DFT results

PBE0 run on TiZr2GeO8 (space group #8), +3% biaxial strain in the (100) plane finished: calculated band gap = 5.3 eV
HSE06@PBE run on lead metastannate (space group #12) finished: calculated band gap = 2.3 eV [observed: PbSnO3 (Fd-3m): band gap = 2.8 eV (powder, UV-vis diffuse reflectance)]
DFT-PBEsol run on TiHfSn2O6 (space group #38), on the lattice of Pb2HfTiO6 finished: calculated band gap = 1.9 eV
HSE06@PBE run on Ta2O5 (space group Pmmn) finished: calculated band gap = 4.0 eV [observed: Ta2O5 (phase not stated): band gap = 3.85 eV (crystalline)]